Simulation summary

compound	space group	system	experimental value	functional	calculated energy gap [eV]
cubic Li2O	Fm-3m	(111)-plane biaxial strain: +2.4%, cell clamped out of plane	unstrained Li2O (Fm-3m): band gap = 8.0 eV	HSE06@PBE	6.53
cubic AlSb	-	-3% [110] uniaxial strain	unstrained AlSb (F-43m): band gap = 1.6 eV	HSEsol	1.49
cubic CaCl2	Fm-3m	-	CaCl2 (Pnnm): band gap = 10.5 eV (single crystal, XPS and quantum yield)	GW (G0W0@PBE)	7.55
B1 NaCl	-	-1.6% [110] uniaxial strain	unstrained NaCl (cubic, Fm-3m): band gap = 8.8 eV	GLLB-SC	9.47